Calculated properties

formula, space group, functional, remark, highest zone-center phonon [cm-1], observed
In3PAsSb, P3m1, PBEsol, without LO-TO splitting, 293, -
Li₂FeCoO₄, C2/m, PET-OMat-S (machine-learned potential), without LO-TO splitting, 540, -
monoclinic HfO₂, P2₁/c, PBEsol, without LO-TO splitting, 768, highest zone-centre phonon 773 cm⁻¹ (Raman scattering)
Co₄NiAl₅, P4/m, MEAM (force field), without LO-TO splitting, 413, -